First-principles data

At the DFT-HSE06 level, Sr2CaO3 (P-3m1) (+1% biaxial strain in the (0001) plane, other dimensions held) shows a calculated smallest direct gap of 5.049 eV. At the DFT-PBEsol level, InSc<sub>4</sub>YN<sub>6</sub> (P-3m1, No. 164) shows a calculated band gap of 0.28 eV. At the DFT-r2SCAN level, Cd2Hg2S3Se (Amm2) shows a formation energy of -0.51 eV/atom. According to DFT-r2SCAN, Al<sub>2</sub>SiS (I-42d, No. 122) has an elastic constant C13 of 52.44 GPa, an elastic constant C33 of 112.1 GPa, an elastic constant C44 of 49.48 GPa, a Poisson's ratio (Hill average) of 0.271, a longitudinal speed of sound in a polycrystal of 7.503 km/s and a transverse speed of sound in a polycrystal of 4.203 km/s. According to DFT-PBEsol, SnGe<sub>7</sub>Si<sub>4</sub> (P1, No. 1) (remark: without LO-TO splitting) has a highest zone-center phonon frequency of 460 cm-1. According to DFT-HSE06, sphalerite-type cadmium selenide (uniaxially strained by +3% along [110]) has a density of 5.437 g/cm³, a mean distance to the nearest neighbour of 2.662 Å, a shortest distance from Cd to its first shell of neighbours of 2.662 Å, a longest distance from Cd to its first shell of neighbours of 2.676 Å and a mean transverse strain of -1.055 %. In the lab, unstrained CdSe (zinc blende, F-43m) shows a density of 5.66 g/cm³. According to evGW@r²SCAN, BeRbBr<sub>3</sub> (Cmc2<sub>1</sub>, No. 36) has a calculated band gap of 7.56 eV. At the DFT-HSE06 level, TiZrN<sub>2</sub>O (C2/m, No. 12) shows a calculated smallest direct gap of 1.883 eV. According to DFT-PBEsol, TaCsOBrCl<sub>3</sub> (P1, No. 1) has a formation energy of -1.88 eV/atom. At the rev-vdW-DF2 level, alpha-O (C2/m) (at 4.5 GPa) shows a net magnetic moment of 1.00 μB/atom. According to SCAN+rVV10, Pt3STeSe4 (P1) has a volume of 21.4 Å³/atom. At the DFT-r2SCAN level, ZnSc<sub>3</sub>O (Pm-3m, No. 221) shows an electron-phonon coupling constant λ of 0.205 and an electrons' mean free path at 300 K of 9.242 nm. According to DFT-HSE06, BeNaAs (P6<sub>3</sub>/mmc, No. 194) has a volume of 18.7 Å³/atom. Measurements on it find a volume of 18.85 Å³/atom (diffraction). According to DFT-r2SCAN, barium zirconium sulfide (Cmmm, No. 65) has a lattice constant a of 6.938 Å, a lattice constant b of 14.74 Å, a lattice constant c of 5.000 Å, a density of 4.219 g/cm³ and a mean distance to the nearest neighbour of 2.662 Å. At the rMGGAC level, CaMgPH (P4/nmm) shows a hole mass (harmonic mean over directions) of 0.886 m_e. At the DFT-PBEsol level, Mo<sub>5</sub>Lu (P4/mmm, No. 123) (+1% [100] uniaxial strain, lateral dimensions fixed) shows a density of states within about 0.2 eV of the Fermi level of 0.751 states/eV per atom, an energy relative to the unstrained cell of 1.837 meV/atom and a uniaxial stress, positive in tension of 3.540 GPa. According to DFT-PBEsol, FeCo4 (I4/m) has a density of states within about 0.2 eV of the Fermi level of 1.018 states/eV per atom, a spin polarisation near the Fermi level of -65.23 % and a largest spin moment on one atom of 2.526 μB. According to optB88-vdW, Pd<sub>4</sub>La<sub>2</sub>Mg<sub>3</sub>Li (C222, No. 21) has a density of states within about 0.4 eV of the Fermi level of 0.498 states/eV per atom and an energy of mixing from Mg2LaPd2 and Li2LaPd2 in the I4/mmm structure of -4.044 meV/atom. At the DFT-r2SCAN level, IrGe (Pnma, No. 62) shows a lattice constant a of 5.562 Å, a lattice constant b of 3.597 Å, a lattice constant c of 6.260 Å, a density of 14.05 g/cm³ and a mean distance to the nearest neighbour of 2.480 Å. Experiment gives it a = 5.6, b = 3.494, c = 6.287 Å (295 K, powder X-ray diffraction, on the paper's own axes). According to CAM-B3LYP, silver(I) carbonate (P2<sub>1</sub>/m, No. 11) (10 GPa) has a calculated band gap of 5.34 eV. As measured, Ag2CO3 (monoclinic, P21/m) at ambient pressure has a band gap of 2.5 eV. At the DFT-HSE06 level, Fe<sub>7</sub>ZnN<sub>2</sub> (I4/mmm, No. 139) shows a formation energy of 0.04 eV/atom. At the MACE-MPA-0 (machine-learned potential) level, CaS2 (C2/c) (remark: without LO-TO splitting) shows a highest zone-center phonon frequency of 384 cm-1. At the DFT-r2SCAN level, SnCdAsSb (R3m, No. 160) (uniaxially strained by +1.5% along [0001]) shows a mean transverse strain of -0.250 %. According to DFT-HSE06, Ti<sub>3</sub>VC<sub>4</sub> (I4/mmm, No. 139) has a density of states within about 0.2 eV of the Fermi level of 0.223 states/eV per atom, a shear modulus (Hill average) of 224.9 GPa, a Young's modulus (Hill average) of 537.7 GPa, an elastic constant C11 of 605.4 GPa, an elastic constant C12 of 138.7 GPa and an elastic constant C13 of 138.3 GPa. At the B3LYP level, AlGa<sub>2</sub>B<sub>2</sub>N<sub>5</sub> (Cm, No. 8) shows a volume of 9.0 Å³/atom. At the DFT-PBEsol level, B<sub>7</sub>P<sub>2</sub>Bi<sub>3</sub>Sb<sub>2</sub> (R3m, No. 160) (5 GPa) shows a volume of 16.2 Å³/atom. According to HISS, Al<sub>8</sub>LaMg<sub>3</sub> (P3m1, No. 156) has a calculated band gap of 0.00 eV. At the DFT-PBEsol level, SnIn<sub>2</sub>I<sub>4</sub> (C2/m, No. 12) shows a longest distance from I to its first shell of neighbours of 3.656 Å. At the DFT-r2SCAN level, dizirconium carbide (P-3m1, No. 164) shows a formation energy of -0.73 eV/atom. At the HSE06+D3(BJ) level, LaH<sub>2</sub>I (R-3m, No. 166) (sheared by +4.5% between the [11-20] and [1-100] axes) shows a calculated band gap of 3.01 eV. At the HSE06+BSE level, tetrafluorosilane (I-43m, No. 217) shows a binding energy of the lowest direct exciton of 3.705 eV, an energy of the lowest bright exciton of 8.142 eV and a refractive index at 589 nm with excitons of 1.349. According to PET-MAD-S 1.6+D3(BJ) (machine-learned potential), HgZn<sub>3</sub>Ca<sub>4</sub>As<sub>4</sub> (P1, No. 1) has a transverse speed of sound in a polycrystal of 2.231 km/s and an elastic Debye temperature of 261.0 K.